[SevenNet-l3i5+D3(BJ) (machine-learned potential)] 2H-tungsten(IV) selenide [P6_3/mmc], uniaxially strained by +2% along [1-100]: volume per atom = 20.1 Å³/atom [experimental value: unstrained WSe2 (P63/mmc): volume 20.26 Å³/atom (diffraction)]
[GFN1-xTB (tight binding)] hcp Cu [P63/mmc]: volume per atom = 14.0 Å³/atom [experimental value: Cu (Fm-3m): volume 11.79 Å³/atom (293 K, diffraction)]